{"compound": "Mg3SSe2", "space_group": "P-3m1", "system": "Al substituting for Mg (next to 6 Se), 16.7% Al", "method": "DFT-r2SCAN", "lattice parameter a [angstrom]": 3.790, "c-axis length [angstrom]": 9.350, "doped-site bond distance d_avg, averaged over the 6 nearest neighbours [angstrom]": 2.683, "ΔV_atom/V_atom [%]": -0.117}
{"compound": "2H-molybdenum(IV) telluride", "space_group": "P6₃/mmc", "system": "nanosheet, 3L", "method": "HSE06@PBE", "IP [eV]": 4.86, "experiment": "MoTe2 (P63/mmc): ionisation energy = 4.9 eV ((0001) face, photoemission)"}
{"compound": "Ge1 N4 Sn2(010) surface", "space_group": "P2₁/m", "system": "t_film = 8.3 Å", "method": "DFT-r2SCAN", "electron affinity χ [eV]": 5.48}
{"compound": "In1 N3 Sc1 Y1(010) surface", "space_group": "Imm2", "system": "t_film = 9.4 Å", "method": "DFT-r2SCAN", "average nearest-neighbor distance [angstrom]": 2.277, "distance between the top and bottom atomic planes of the slab [angstrom]": 7.131, "minimum distance between any two atoms [angstrom]": 2.208}
{"compound": "TiMoN2", "space_group": "P-6m2", "system": "(11-20) surface, 5.7 Å film", "method": "MACE-MPA-0 (machine-learned potential)", "specific surface energy [J m⁻²]": 2.16}
{"compound": "anatase-type zirconium(IV) oxide(100) surface", "system": "t_film = 6.0 Å", "method": "DFT-PBE", "computed band gap [eV]": 3.58, "experiment": "bulk ZrO2 (phase not stated): band gap = 5.8 eV"}
{"compound": "HfZrSe4", "space_group": "C2/m", "method": "PBE+D3(BJ)", "volume [Å³/atom]": 24.3}
{"compound": "Pb1 Se5 Sn4(110) surface", "space_group": "I4/mmm", "system": "t_film = 12.0 Å", "method": "rVV10", "remark": "doubtful: it includes the strain energy of another functional's geometry", "specific surface energy [J m⁻²]": 0.30}
{"compound": "Ca2Bi", "space_group": "I4/mmm", "system": "(001) surface, 8.5 Å film", "method": "PET-OMat-S (machine-learned potential)", "specific surface energy [J m⁻²]": 0.41}
{"compound": "Mo1 S1 Se3 W1", "space_group": "Pmn2₁", "system": "nanosheet, 2L", "method": "DFT (LDA)", "remark": "doubtful", "IP [eV]": 5.02}
{"compound": "Cu2 Y1(100) surface", "space_group": "Imma", "system": "t_film = 8.5 Å", "method": "DFT-PBEsol", "vacuum work function [eV]": 3.75}
{"compound": "ScSnSbTe4", "space_group": "R3m", "method": "vdW-DF2", "remark": "doubtful: it includes the strain energy of another functional's geometry", "ΔE_f [eV/atom]": -0.48}
{"compound": "KBe2BO3F2", "space_group": "R32", "system": "Si substituting for B, 1 in 4", "method": "DFT-PBEsol", "net μ_spin per cell [μB]": 1, "maximum local spin moment [μB]": 0.256}
{"compound": "Al1 As2 Ga2 P1", "space_group": "P3m1", "method": "HSE06@PBE", "computed band gap [eV]": 1.90}
{"compound": "In2Ga2SSe3", "space_group": "P3m1", "system": "Si substituting for Ga (next to 1 In and 3 Se), under +1% of biaxial strain in the (0001) plane (on the ordered crystal's own axes), 1 in 8", "method": "PBE+D3(BJ)", "computed energy gap between occupied and unoccupied states [eV]": 0.000}
{"compound": "α-cristobalite SiO2", "space_group": "P41212", "system": "(001) surface, 10.6 Å film", "method": "vdW-DF-cx", "IP [eV]": 8.20, "experiment": "SiO2 (amorphous): ionisation energy = 9.4 eV"}
{"compound": "Al2 As2 Ga1 P1", "space_group": "P3m1", "method": "PBE+D3(BJ)", "remark": "doubtful: it includes the strain energy of another functional's geometry", "ΔE_f [eV/atom]": -0.42}
{"compound": "Pd1 S6 Ta2", "space_group": "C2/m", "method": "DFT (LDA)", "remark": "doubtful: the k-mesh, or the interpolation on it, may be too coarse", "density of states within about 0.2 eV of the Fermi energy [states/eV per atom]": 0.148}
{"compound": "Se2 Sn3 Te1", "space_group": "Immm", "system": "V_Sn (q = 0) center (site 2 of 2), calculated in a cell of 30 atoms", "method": "DFT-r2SCAN", "average outward relaxation of the first-neighbor shell around the defect [angstrom]": 0.054, "maximum host-atom displacement [angstrom]": 0.184}
{"compound": "C3 Hf1 N1 Zr3", "space_group": "Amm2", "method": "optB88-vdW", "volume [Å³/atom]": 12.6}
{"compound": "Al1 Na1 Si1", "space_group": "Cmme", "system": "As_Si center, (110)-oriented, in-plane biaxial strain of -1%, 1 of 8 sites doped", "method": "DFT-PBE", "substitution energy E_sub [eV]": -0.87}
{"compound": "MnCoAl2", "space_group": "P4/mmm", "method": "DFT-PBE", "magnetic moment per atom [Bohr magnetons per atom]": 0.54}
{"compound": "MgNi2Sn", "space_group": "Fm-3m", "system": "(110) surface, 6.6 Å film", "method": "DFT-PBE", "average nearest-neighbor distance [angstrom]": 2.593, "distance between the top and bottom atomic planes of the slab [angstrom]": 4.675, "minimum distance between any two atoms [angstrom]": 2.485}
{"compound": "Ga4 S1 Se2 Te1", "space_group": "Cm", "method": "MACE-MPA-0+D3(BJ) (machine-learned potential)", "Voigt–Reuss–Hill shear modulus [GPa]": 19.46, "isotropic Young's modulus in the Voigt–Reuss–Hill (VRH) scheme [GPa]": 48.63, "highest Γ-point phonon frequency of the simulation cell [cm^-1]": 291.1, "enthalpy of mixing ΔH_mix from the Cm end members Ga₄Se₃S and Ga₄Te₃S [meV/atom]": 8.001, "ν_VRH": 0.249}
{"compound": "wurtzite SiGe", "space_group": "P63mc", "system": "neutral Ge-on-Si antisite, 36-atom cell", "method": "DFT-PBEsol", "computed largest eigenvalue gap in the neighborhood of the Fermi level [eV]": 0.333, "computed energy gap between occupied and unoccupied states [eV]": 0.333, "experiment": "Si0.5Ge0.5 (alloy, amorphous): optical gap = 1.43 eV (film, hydrogenated a-Si,Ge:H, about 50 at.% Ge, magnetron sputtered, Tauc plot)"}
{"compound": "Ge2 Pd1 Pt1(010) surface", "space_group": "P2₁/m", "system": "t_film = 5.5 Å", "method": "DFT-PBEsol", "vacuum work function [eV]": 4.64}
{"compound": "sinoite (disilicon dinitride oxide)", "system": "B_Si center, sublattice concentration 1/12", "method": "PET-OMat-S (machine-learned potential)", "substitution energy E_sub [eV]": 2.06}
{"compound": "Ca1 F4 Pb1(010) surface", "space_group": "P2₁/m", "system": "t_film = 7.5 Å", "method": "DFT-PBE", "remark": "doubtful: it includes the strain energy of another functional's geometry", "specific surface energy [J m⁻²]": 0.31}
{"compound": "Fe2CoPt", "space_group": "Pmm2", "method": "DFT-PBE", "density of states within about 0.4 eV of the Fermi energy [states/eV per atom]": 0.728, "spin polarization P close to the Fermi level [%]": -52.22, "maximum local spin moment [μB]": 2.872}
{"compound": "C16 Al₂Cu(101) surface", "system": "t_film = 11.3 Å", "method": "DFT (LDA)", "vacuum work function [eV]": 4.69}
{"compound": "AlTaO4", "space_group": "C2/m", "method": "PET-OMat-S (machine-learned potential)", "volume [Å³/atom]": 12.1, "experiment": "volume = 11.73 Å³/atom (diffraction)"}
{"compound": "Cr1 Cs2 S2", "space_group": "Ibam", "method": "PET-OMat-S (machine-learned potential)", "Voigt–Reuss–Hill shear modulus [GPa]": 7.13, "isotropic Young's modulus in the Voigt–Reuss–Hill (VRH) scheme [GPa]": 18.87, "ν_VRH": 0.324}